First-principles data

r²SCAN run on potassium cadmium tin bromide (K₂CdSnBr₆) (No. 146) finished: electron effective mass = 0.40 electron masses
rVV10 run on titanium vanadium tin sulfide (TiVSn₂S₈) (No. 164), -3.6% biaxial strain parallel to (0001), zero out-of-plane strain finished: magnetic moment = 0.08 μB per atom
OFR2 run on TiTa₂Si₂C₅ (No. 156), P3m1 chemical order, 30% hetero-pairs (remark: doubtful: it includes the strain energy of another functional's geometry) finished: formation energy = -0.11 eV per atom
HSE run on calcium vanadium oxide (Ca₂VO₄) (No. 122), FM ordering finished: calculated band gap = 2.44 eV
HSE06+D3(BJ) run on vanadium chloride (VCl₃) (No. 12) finished: largest spin moment on one atom = 1.834 μB
PET-OMat-S (machine-learned potential) run on Cd6SSe4Te (P3m1) finished: formation energy = -0.44 eV per atom
HSE run on α-GeSe (No. 62), +1.5% [010] uniaxial strain finished: calculated smallest direct gap = 1.502 eV; vs lab value: unstrained GeSe (Pnma): smallest direct gap 1.15 eV (single crystal, room-temperature absorption)
PBEsol+DMFT run on Sc-Ir-Co compound Sc₂IrCo (No. 225) finished: largest lasting moment of a d shell in the paramagnet = 0.326 μB, largest instantaneous moment of a d shell = 1.445 μB, mass enhancement of the quasiparticles = 1.580
SevenNet-l3i5 (machine-learned potential) run on Zn-Ni-Au-Ga compound Zn₄NiAuGa₂ (No. 123) finished: lowest optical phonon at the zone centre (negative if imaginary) = -54.96 cm⁻¹
r²SCAN run on YInC3N6 (Cm) (remark: doubtful) finished: hole mass (harmonic mean over directions) = 1.706 m_e
GGA-PBEsol run on NbV3Mo2Si2 (Pmm2) finished: density of states within about 0.2 eV of the Fermi level = 0.683 states/eV per atom
GGA-PBEsol run on Ra-Cr-Bi compound RaCr₂Bi₂ (No. 139), (110) in-plane biaxial strain of +1% finished: volume = 28.4 Å³ per atom